First-principles data

## Au$_3$Cu$_5$Sn$_8$ (P2/m)
DFT (r2SCAN) results
formation energy: -0.05 eV/atom

## RuCoNiGe$_6$(110) (Imm2), thickness t = 13.1 Å
DFT (PBEsol) results
surface energy per unit area: 0.96 J/m^2

## β-indium monoselenide (P6$_3$/mmc), lead atom occupying an indium lattice site, substituted fraction x = 1/16
PBE+D3(BJ) results
unit-cell parameter a: 4.055 Å
lattice parameter c: 16.86 Å
average distance from the dopant site to its 4 nearest neighbors: 2.864 Å
per-atom volume change ΔV/V$_0$: 1.136 %

## BiSbTe3 (R3m)
hybrid DFT (HSE06) results
calculated direct band gap: 0.319 eV

## InPS4 (I-4), neutral H interstitial, 30-atom cell, from the pure elements
DFT-LDA results
remark: doubtful: it includes the strain energy of another functional's geometry
formation energy: 1.11 eV

## LiO4Br, S substituting for Br in a sheet, 1 in 4
DFT (PBE) results
remark: doubtful: it includes the strain energy of another functional's geometry
ΔE$_{sub}$: -6.67 eV

## CaCl2, (111) film, about 8 Å thick, with Br for the outermost Cl
HSE06@PBE results
calculated direct band gap: 6.483 eV

## AgGaTe$_2$ (silver gallium telluride) (I$\bar{4}$2d), (110) surface, thickness t = 4.5 Å
hybrid DFT (HSE06) results
valence band maximum below the vacuum level: 6.06 eV

## Ge$_7$Si$_3$ (Cm), neutral germanium-site vacancy (site 1 of 7), 30 atoms/cell
DFT (PBEsol) results
net spin magnetization integrated over the cell: 0.099 μ_B
largest on-site spin moment: 0.011 μ_B

## HfPtSe2Te2, neutral Te-on-Se antisite (next to 1 Hf and 2 Pt) in a sheet, 36-atom cell
r2SCAN+D3(BJ)-ATM results
remark: doubtful
work function φ: 4.34 eV

## CoNi$_2$Si$_6$(100) (I4/mmm), thickness t = 3.8 Å
DFT (PBE) results
work function φ: 4.51 eV

## CdO (cadmium oxide) (Fm$\bar{3}$m)
r2SCAN+rVV10 results
remark: doubtful: it includes the strain energy of another functional's geometry
formation energy: -1.32 eV/atom
measured: formation enthalpy = -258.2 kJ/mol (monteponite)

## ferroelectric LiNbO3 (R3c)
DFT (r2SCAN) results
unit-cell parameter a: 5.131 Å
lattice parameter c: 13.89 Å
mass density: 4.651 g/cm3
mean nearest-neighbor separation: 1.913 Å
average distance d$_{avg}$ from Nb to the 6 nearest atoms: 2.007 Å
measured: a = 5.138, c = 13.848 Å (diffraction), density = 4.64 g/cm³ (trigonal, X-ray density)

## rammelsbergite (nickel diarsenide) (Pnnm), (100) surface, thickness t = 7.0 Å
DFT (PBEsol) results
mean nearest-neighbor separation: 2.276 Å
extent of the slab's atomic coordinates along the surface normal: 6.605 Å
shortest interatomic contact: 2.247 Å

## AlIn$_2$GaO$_6$ (R3)
DFT (PBEsol) results
formation energy: -2.05 eV/atom

## Ga$_2$BP$_3$ (Cc), neutral antisite boron on the gallium sublattice (site 1 of 2), 36-site supercell, all Δμ = 0 relative to the elemental phases
SevenNet-0 (machine-learned potential) results
formation energy: 0.77 eV